Task: estimate the PBE result for Ba4 O12 Sn3 Ti1 (Im-3m, no. 229).
Answer: lattice constant a 8.300 Å, density 6.653 g/cm³ and mean distance to the nearest neighbour 2.227 Å

Task: estimate the PBEsol result for HfZr3Mo2N6 (P-3m1) (+1% biaxial strain in the (11-20) plane).
Answer: lattice constant a 3.027 Å, lattice constant c 17.41 Å, density 8.829 g/cm³, mean distance to the nearest neighbour 2.239 Å, shortest distance from Zr to its first shell of neighbours 2.307 Å and longest distance from Zr to its first shell of neighbours 2.328 Å

Q: What does PBEsol give for Ba1 Si2 (P6/mmm, no. 191) (under an applied pressure of 0.5 GPa)?
A: The lattice constant a is 4.082 Å, the lattice constant c is 4.976 Å, the density is 4.475 g/cm³, the mean distance to the nearest neighbour is 2.713 Å, the shortest distance from Si to its first shell of neighbours is 2.357 Å and the longest distance from Si to its first shell of neighbours is 2.357 Å.
When Ba1 Si2 (P6/mmm) at ambient pressure is measured, a = 4.39, c = 4.83 Å (diffraction). When Ba1 Si2 (orthorhombic Ba1 Si2 type, Pnma) at ambient pressure is measured, the density is 3.68 g/cm³.

Q: What does PBE+D3(BJ) give for Mo4S5Se3 (P3m1) (+2.4% biaxial strain in the (0001) plane)?
A: The lattice constant a is 3.272 Å, the lattice constant c is 24.44 Å, the density is 5.724 g/cm³, the mean distance to the nearest neighbour is 2.450 Å, the shortest distance from Se to its first shell of neighbours is 2.534 Å and the longest distance from Se to its first shell of neighbours is 2.535 Å.

Task: estimate the r2SCAN result for Ta2W3Ge2Si8 (Fmm2).
Answer: lattice constant a 4.609 Å, lattice constant b 23.04 Å, lattice constant c 7.995 Å, density 10.04 g/cm³, mean distance to the nearest neighbour 2.638 Å and shortest distance from Ta to its first shell of neighbours 2.641 Å

Task: estimate the PBE+D3(BJ) result for Mo1 S2 Te2 W1 (P-6m2, no. 187) (under an applied pressure of 2 GPa).
Answer: lattice constant a 3.280 Å, lattice constant c 12.69 Å, density 8.414 g/cm³, mean distance to the nearest neighbour 2.555 Å, shortest distance from Mo to its first shell of neighbours 2.677 Å and longest distance from Mo to its first shell of neighbours 2.677 Å

Task: estimate the PBE result for TaNb2N3 (Immm).
Answer: lattice constant a 3.123 Å, lattice constant b 4.415 Å, lattice constant c 9.408 Å, density 10.47 g/cm³ and mean distance to the nearest neighbour 2.190 Å

Task: estimate the PBE result for Ni3 P4 Ru3 (Pmm2, no. 25) (-1.6% axial strain in the [001] direction).
Answer: lattice constant a 3.346 Å, lattice constant b 6.631 Å, lattice constant c 5.865 Å, density 7.697 g/cm³, mean distance to the nearest neighbour 2.248 Å and shortest distance from P to its first shell of neighbours 2.189 Å